First-principles data

Cs2PdTe2 [Immm] was studied in WC, where its computed lowest direct band-gap energy E_dir equals 1.214 eV.

Cd2Nb2O7 [C2/m] (on the lattice of Mg2Nb2O7) was studied in r2SCAN, where its computed lowest direct band-gap energy E_dir equals 3.504 eV.

Mg2CdHg3O6 [C2/m] was studied in evGW0@PBEsol, where its computed lowest direct band-gap energy E_dir equals 3.247 eV.

Within HSE06, Sr5N2Se2 [C2/m] (-3% biaxial strain in the (001) plane) is found to have a computed lowest direct band-gap energy E_dir of 1.744 eV, a hole effective mass (harmonic mean over directions) of 1.798 mₑ, a strain-induced change in total energy of 15.84 meV per atom and a mean in-plane stress σ_∥ (positive = tensile) of -3.209 GPa.

HgAsP [R3m] was studied in HSE06, where its computed lowest direct band-gap energy E_dir equals 1.503 eV.

beta-InSe [P63/mmc] (+2.25% shear strain between [11-20] and [1-100]) was studied in B3LYP, where its computed lowest direct band-gap energy E_dir equals 1.529 eV. When InSe (P63/mmc) is measured, the band gap is 1.34 eV (as the energy of the lowest free exciton, at 17 K, by optical absorption, on a single crystal).

Within r2SCAN, Rb2NbSeCl5 [I4mm] is found to have a computed lowest direct band-gap energy E_dir of 1.839 eV.

Within HSE06, Ba4Al6O12Te [I-43m] (on the lattice of Sr4Al6O12Te) is found to have a computed lowest direct band-gap energy E_dir of 3.992 eV.

Within Hartree-Fock, Ba3CdO4 [Amm2] is found to have a computed lowest direct band-gap energy E_dir of 9.045 eV.

Within PBEsol0, Be4Zn2Se5Te [P3m1] (-0.5% biaxial strain in the (0001) plane) is found to have a computed lowest direct band-gap energy E_dir of 3.466 eV.

Within HSE06, LiNbO3-type MgTiO3 [R3c] (+0.75% uniaxial strain along [1-100]) is found to have a computed lowest direct band-gap energy E_dir of 5.367 eV, a hole effective mass (harmonic mean over directions) of 1.947 mₑ, a strain-induced change in total energy of 0.460 meV per atom and a uniaxial stress σ (positive in tension) of 1.931 GPa. Measurements on unstrained MgTiO3 (R-3) find a band gap of 3.7 eV (298 K).

MoGe2 [P6222] (-0.75% biaxial strain in the (0001) plane) was studied in HSE06, where its computed lowest direct band-gap energy E_dir equals 0.882 eV, its strain-induced change in total energy equals 1.840 meV per atom and its mean in-plane stress σ_∥ (positive = tensile) equals -2.700 GPa.

COS [R3m] (+2% biaxial strain in the (10-10) plane) was studied in TASK, where its computed lowest direct band-gap energy E_dir equals 6.152 eV.

Within HSE06+D3(BJ), As4Se2S3 [C2/c] (-3.6% uniaxial strain along [100], other dimensions held) is found to have a computed lowest direct band-gap energy E_dir of 1.387 eV, a hole effective mass (harmonic mean over directions) of 0.378 mₑ and a median optical transition energy of 4.534 eV.

Within SCAN0, C10H6Ga2F4N4 [C2/m] is found to have a computed lowest direct band-gap energy E_dir of 5.870 eV.

InGaS3 [Cmc21] was studied in vdW-DF-C09, where its computed lowest direct band-gap energy E_dir equals 1.936 eV. In experiments on InGaS3 (P61), the band gap is 2.73 eV (imaging spectroscopic ellipsometry).

Within HSE06+D3, Al2TeS4 [C2/m] is found to have a computed lowest direct band-gap energy E_dir of 2.655 eV and a hole effective mass (harmonic mean over directions) of 0.961 mₑ.

Within rSCAN, Bi2O2S [Pnnm] (+1% biaxial strain in the (100) plane) is found to have a computed lowest direct band-gap energy E_dir of 1.603 eV.

LaYO3 [Pm-3m] was studied in RS-DDH, where its computed lowest direct band-gap energy E_dir equals 3.638 eV.

HgMg2Zn2STe4 [P1] (on the lattice of HgZn2Cd2STe4) was studied in r2SCAN, where its computed lowest direct band-gap energy E_dir equals 1.411 eV.

Within HSE06, GeGa2S4 [C2/m] is found to have a computed lowest direct band-gap energy E_dir of 1.333 eV.

Within HSE06, HfZrPtS6 [Cm] is found to have a computed lowest direct band-gap energy E_dir of 1.924 eV.

Cs4Mg2Cd2Sb3As [Fmm2] (at 1.5 GPa) was studied in HSE06, where its computed lowest direct band-gap energy E_dir equals 0.976 eV.

C2H4N4 [P21/c] (at 1 GPa) was studied in r2SCAN+D3(BJ), where its computed lowest direct band-gap energy E_dir equals 5.301 eV.

Cs2AlGaC4O12 [P-1] (+2% uniaxial strain along [100]) was studied in rMGGAC, where its computed lowest direct band-gap energy E_dir equals 5.214 eV.

MoSe2 [P-6m2] (at 2 GPa) was studied in GW (G₀W₀@PBEsol), where its computed lowest direct band-gap energy E_dir equals 1.839 eV and its median optical transition energy equals 4.232 eV. Measurements on MoSe2 (P63/mmc) at ambient pressure find a smallest direct gap of 1.47 eV (single crystal, optical absorption).

C2H8ClNOSn [P-1] was studied in B3PW91, where its computed lowest direct band-gap energy E_dir equals 5.329 eV.

C18H12N2O2 [C2] was studied in HSE06+D3(BJ), where its computed lowest direct band-gap energy E_dir equals 3.787 eV.

Within HSE06+D3(BJ), P4SO6 [P21/c] (at 2 GPa) is found to have a computed lowest direct band-gap energy E_dir of 4.273 eV and a hole effective mass (harmonic mean over directions) of 0.713 mₑ.

CdTe [P42/mnm] (+3.38% shear strain between [001] and [110]) was studied in HSE06, where its computed lowest direct band-gap energy E_dir equals 1.593 eV, its hole effective mass (harmonic mean over directions) equals 0.306 mₑ, its strain-induced change in total energy equals 1.464 meV per atom and its shear stress equals 0.372 GPa. In experiments on unstrained CdTe (F-43m), the band gap is 1.45 eV (298 K). In experiments on unstrained CdTe (zincblende, F-43m), the hole mass is 0.66 m_e.

Within DD-r2SCANH, Ag2MgCl2I2 [I4/mmm] (at 1.5 GPa) is found to have a computed lowest direct band-gap energy E_dir of 4.000 eV.

NaBiSn2O6 [C2/m] was studied in PBEsol, where its computed lowest direct band-gap energy E_dir equals 2.188 eV.